Computed values

With DFT-HSE06, we obtain for the (100) surface plane of matlockite (PbFCl) (8.1 Å thick film) a conduction band minimum below the vacuum level of 2.50 eV.
Calculations on a neutral vacant Al site (Va(Al)) (site 1 of 3) in GaAl3O6 (R3, No. 146) (40-atom cell, chemical potentials of the pure elements) with DFT-PBEsol yield a formation energy of 12.30 eV.
Calculations on a freestanding sheet of TaZrS4 (P2/m, No. 10) (layer count 2) with DFT-PBE yield a density of states within about 0.2 eV of the Fermi energy of 0.369 states/eV per atom.
Calculations on HfTi3Si2Ge2 (Pm, No. 6) with DFT-PBE (remark: doubtful: the average over energy may be far from the value at the Fermi level itself, and can even change the other way) yield a density of states within about 0.4 eV of the Fermi energy of 0.472 states/eV per atom.
With rVV10, we obtain for a neutral vacant Br site (Va(Br)) (site 1 of 3) in a sheet of Bi2In2As3Br3 (20-atom host supercell) a calculated ε(lowest unoccupied) − ε(highest occupied) of 0.000 eV.
With DFT-HSE06, we obtain for a neutral vacant S site (Va(S)) (next to 3 Hf) in HfZrS4 (P-3m1, No. 164) (24-atom host supercell) (remark: doubtful: the moment doesn't fit the electron count, so bands are partly filled on this k-mesh) a calculated maximum bandgap in the neighbourhood of the Fermi energy of 0.539 eV, a calculated ε(lowest unoccupied) − ε(highest occupied) of 0.000 eV, a total spin magnetic moment of the cell of 1.5 μ_B and a max. atomic spin moment ms of 0.174 μ_B.
Calculations on the (001) surface of TaMo2 (Cmcm) (6.7 Å film) with WC yield a work function Φ of 4.45 eV.
Calculations on Pb2SnSeTe2 (Imm2, No. 44) with PET-OMat-S (machine-learned potential) (remark: without LO-TO splitting) yield a highest-frequency Γ mode without LO–TO splitting of 112 1/cm.
With PET-OMat-S (machine-learned potential), we obtain for a neutral Al vacancy (site 6 of 6) in Al3N2P (P3m1) (36-atom cell, from the pure elements) a formation energy of 0.71 eV.
Calculations on AlB2-type ZrB2 (P6/mmm, No. 191) with MACE-MPA-0 (machine-learned potential) yield an average volume per atom of 10.4 Å³/atom. Experiment gives it a volume of 10.18 Å³/atom (diffraction).
Calculations on BaYbPBr(11-20) (R3m, No. 160) (6.7 Å thick film) with DFT-PBE yield a γ_surf of 0.62 J/m^2.
With PBE+D3(BJ), we obtain for a freestanding sheet of CdCl2 (R-3m, No. 166) (layer count 2) an energy of cleavage of 0.20 J/m^2.